crystal  symmetry  system  method  result  measured
Y2HfN3(10-12)  P-3m1, no. 164  -  DFT-r2SCAN  E_surf 1.30 J m⁻²  -
A15 Mo3Ga  Pm-3n  (100) surface  the study of adsorption in HSE06+D4 (starting from r2SCAN's structures)  adsorption energy of hydrogen from HSE06 with the D4 dispersion correction -1.22 eV  -
TiSnO4(100)  Cmmm, no. 65  slab: large  the study of adsorption in HSE06+D4 (starting from r2SCAN+rVV10's structures)  adsorption energy of hydrogen from HSE06 with the D4 dispersion correction -1.25 eV  -
Al2WO6  P42/mnm  -  r2SCAN+U  net magnetization 0.00 μ_B/atom  -
TlCdBr3  Pnma, no. 62  -  DFT-HSE06  calculated direct band gap 3.74 eV; calculated electronic band gap Eg with SOC included 3.35 eV  -
ZnTi6N4  Cmcm, no. 63  -  revTPSS  formation enthalpy -1.46 eV atom⁻¹  -
ScZr3N  Pm-3m  dilute V solute  DFT-r2SCAN  solution energy of V 0.17 eV; V solution enthalpy at saturation 0.17 eV; misfit volume of V -6.1 Å^3  -
NbAs  I41md  -  DFT-r2SCAN  bulk modulus 172 GPa  bulk modulus 180 GPa (tetragonal, high-pressure XRD)
Cu11Ga3  Amm2, no. 38  -  DFT-r2SCAN  mass per unit volume 8.97 g/cm^3; energy above the convex hull of competing phases 0 meV per atom; cohesive energy 3.76 eV atom⁻¹; Fermi-level density of states 0.30 per eV per atom  -
strontium cyanate (SrC2O2N2)  R3c, no. 161  -  DFT-r2SCAN  mass per unit volume 3.32 g/cm^3; energy above the convex hull of competing phases -4 meV per atom; cohesive energy 5.98 eV atom⁻¹  -
MnCo4Sn6  Cm, no. 8  -  DFT-r2SCAN  volume 18.2 Å3/atom  -
Hf3IrCu2(10-11)  P-3m1, no. 164  -  DFT-r2SCAN  workfunction 3.52 eV  -
Pd2Zn  I4/mmm, no. 139  -  DFT-r2SCAN  volume 14.2 Å3/atom  -
Ba2Nb2O7  C2/m, no. 12  -  DFT-r2SCAN  net magnetization 0.00 μ_B/atom  -
Ta3Se4  P63/m, no. 176  -  DFT-r2SCAN  volume 21.7 Å3/atom  -
ScInS3  Cmc21  neutral In vacancy  DFT-r2SCAN  M_tot(with vacancy) − M_tot(pristine) 1 μB  -